Simulation summary

With MACE-MPA-0 (machine-learned potential), we obtain for monoclinic LaScSi2O7 in No. 5 a formation energy of -3.3 eV per atom. Calculations on W4SeTe7 in P3m1 (-3% uniaxial strain along [1-100], other dimensions held) with HSE06@PBE yield a calculated band gap of 0.9 eV. With HSE06@PBE, we obtain for rhombohedral NaHF2 in No. 166 a calculated smallest direct gap of 8.991 eV. Calculations on Ta2VCN2 in Pm with MACE-MPA-0 (machine-learned potential) yield a formation energy of -0.7 eV per atom. Calculations on rhombohedral ordered ZnS0.2Te0.8 in No. 160 with PET-MAD-S 1.6 (machine-learned potential) yield an elastic constant C44 of 22.99 GPa, a Poisson's ratio (Hill average) of 0.285, a longitudinal speed of sound in a polycrystal of 3.957 km/s, a transverse speed of sound in a polycrystal of 2.171 km/s and an elastic Debye temperature of 241.1 K. With LDA, we obtain for trigonal Pb3SSeTe in No. 156 a bulk modulus of 59 GPa. With optB88-vdW, we obtain for L10 FePt ((001)-plane biaxial strain: +1.5%) a volume of 14 Å³ per atom. Experimentally, unstrained FePt (P4/mmm) has a volume of 13.80 Å³/atom (diffraction). Calculations on cubic Ba2ZrSnO6 in No. 225 with revTPSS yield a formation energy of -2.9 eV per atom. Calculations on trigonal Bi5SbTe6 in No. 156 with HSE06@PBE (remark: doubtful: the gap is so narrow that the bands may be crossed or inverted) yield a calculated smallest direct gap of 0.119 eV. Calculations on trigonal CaMg2As2 in No. 164 with r2SCAN yield a volume of 23 Å³ per atom. Experiment gives it a volume of 23.26 Å³/atom (diffraction). Calculations on HfTi2SiO8 in Pmmm (at 5 GPa) with r2SCAN yield a hole mass (harmonic mean over directions) of 2.194 m_e. With PBE, we obtain for cubic MnHg in No. 221 (in the unit cell of MnPd) (remark: without LO-TO splitting) a highest zone-center phonon of 214 cm⁻¹.